First-principles data

MACE-MPA-0 (machine-learned potential) run on B2 Co1 Fe1 (I-4m2) finished: formation energy per atom = -0.36 eV per atom
DFT-LDA run on WSSe (R3m), sheet, 3 layers (remark: doubtful) finished: electron affinity χ = 3.64 eV
DFT (PBE) run on Mo1 Nb1 (Cmmm) finished: density of states N(E) averaged over approximately E_F ± 0.2 eV = 0.630 states/eV per atom, Fermi velocity averaged over the Fermi surface = 7.469 10⁵ m/s
DFT (PBE) run on Na1 S1 (P31m), neutral vacancy on the Na sublattice (site 2 of 2), 36-atom supercell finished: mean outward relaxation of the nearest neighbours around the defect = 0.123 angstrom, maximum change in position of a host atom = 0.189 angstrom
DFT-LDA run on Ge2 O6 Sn1 (C2) finished: alloy formation enthalpy from the P3221 parent compounds GeO2 and SnO2 = -6.642 meV per atom
r2SCAN meta-GGA run on Hf4CN2 (I-4m2), Sn substituting for Hf (4-fold site), 1 in 20 finished: lattice parameter a = 4.557 angstrom, unit-cell edge length c = 9.232 angstrom, ⟨d⟩ from the doped site to its 4 NNs = 2.461 angstrom, relative change in mean atomic volume = 1.000 %
HSE06@PBE run on ordered Mg0.4Cd0.6Te (Cm) finished: computed widest gap in the density of states around E_F = 1.782 eV, computed HOMO-LUMO gap = 1.782 eV; vs measured: Mg0.4Cd0.6Te (alloy, F-43m): band gap 2.35 eV (film, 5 K)
HSE06@PBE run on stishovite (SiO2) finished: computed band gap = 7.31 eV; vs measured: optical gap 8.75 eV (single crystal, 290 K, optical absorption threshold)